Computed values

Task: estimate the HSEsol result for NaLi3Cl4 in Cmmm.
Answer: calculated smallest direct gap 7.30 eV, density ρ 2.19 g/cm^3 and signed distance to the hull of all other phases (positive above) 19 meV per atom

Q: What does PBE0 give for AlF6Tl3 in C2/m?
A: The calculated smallest direct gap is 6.10 eV and the density ρ is 6.95 g/cm^3.

Task: estimate the HSE06 hybrid DFT result for Ba2O7Pa2 in I4/mmm.
Answer: calculated smallest direct gap 5.12 eV

Q: What does HSE06 hybrid DFT give for Au2CuTaTe4 in P-42m?
A: The calculated smallest direct gap is 1.83 eV.

Task: estimate the r²SCAN+U+rVV10 result for MnO6SbSr2 in I4/m.
Answer: calculated smallest direct gap 1.49 eV

Task: estimate the HSE06 hybrid DFT result for Pb2WO5 in P4mm.
Answer: calculated smallest direct gap 3.95 eV
Experimentally, Pb2WO5 (C2/c) has a band gap of 3.4 eV (powder, UV/Vis reflectance edge).

Q: What does HSE06 hybrid DFT give for Cs2RhTlH6 in Fm-3m?
A: The calculated smallest direct gap is 2.54 eV.

Q: What does HSE06 hybrid DFT give for AsMgNa in F-43m?
A: The calculated smallest direct gap is 1.74 eV.

Q: What does r2SCAN meta-GGA give for AsFeSe in P2_13?
A: The calculated smallest direct gap is 0.50 eV.
Measurements on AsFeSe (P21/c) find a band gap of 0.6 eV (Arrhenius slope of resistivity).

Q: What does HSE06 hybrid DFT give for BaAgSeF in P4/nmm?
A: The calculated smallest direct gap is 2.33 eV.

Task: estimate the HSE06+D3 result for KOH·H2O in P2_1.
Answer: calculated smallest direct gap 6.37 eV, density ρ 2.02 g/cm^3 and signed distance to the hull of all other phases (positive above) 18 meV per atom

Q: What does r2SCAN meta-GGA give for As2MgMn2 in Cm?
A: The calculated smallest direct gap is 0.44 eV.